DFT results

Al2GaCu2 (space group P3m1, no. 156) / DFT-PBEsol / D(E) averaged from about 0.2 eV below to about 0.2 eV above EF: 0.308 states/eV per atom
TiTaAl2 (space group Pmmm), on the lattice of TiTaSi2 / DFT-PBE / D(E) averaged from about 0.2 eV below to about 0.2 eV above EF: 0.647 states/eV per atom
AlCo2Ti (space group P4/mmm, no. 123), +2% biaxial strain in the (110) plane / DFT-PBE / D(E) averaged from about 0.2 eV below to about 0.2 eV above EF: 0.550 states/eV per atom / mean Fermi speed: 2.934 10⁵ m/s / spin polarization near the Fermi level: 52.16 % / largest local spin magnetic moment μ_spin: 0.584 μ_B / energy relative to the unstrained structure: 8.672 meV atom⁻¹ / average in-plane stress (tensile positive): 5.691 GPa [observed: unstrained AlCo2Ti (Fm-3m): ordered moment = 0.35 μB (for Co)]
NiO2 (space group Cmcm, no. 63), on the lattice of CuO2 / DFT-PBE / D(E) averaged from about 0.2 eV below to about 0.2 eV above EF: 0.627 states/eV per atom
MnFe4Pt2Ni3 (space group Pm), +1% uniaxial strain along [010], other dimensions held / DFT-PBE / D(E) averaged from about 0.2 eV below to about 0.2 eV above EF: 0.701 states/eV per atom / spin polarization near the Fermi level: -44.22 % / largest local spin magnetic moment μ_spin: 3.393 μ_B / energy relative to the unstrained structure: 1.025 meV atom⁻¹ / uniaxial stress (tension positive): 2.853 GPa
VW3 (space group Cmmm), +0.8% biaxial strain in the (010) plane / DFT-PBEsol / D(E) averaged from about 0.2 eV below to about 0.2 eV above EF: 0.485 states/eV per atom / mean Fermi speed: 6.071 10⁵ m/s / energy relative to the unstrained structure: 2.653 meV atom⁻¹ / average in-plane stress (tensile positive): 3.476 GPa
CdSnS2 (space group P4mm, no. 99) / DFT (LDA) (remark: doubtful) / D(E) averaged from about 0.2 eV below to about 0.2 eV above EF: 0.148 states/eV per atom
Al4CuRu (space group P4/mmm, no. 123), -1.5% biaxial strain in the (110) plane / DFT-PBE / D(E) averaged from about 0.2 eV below to about 0.2 eV above EF: 0.340 states/eV per atom / energy relative to the unstrained structure: 4.651 meV atom⁻¹ / average in-plane stress (tensile positive): -3.003 GPa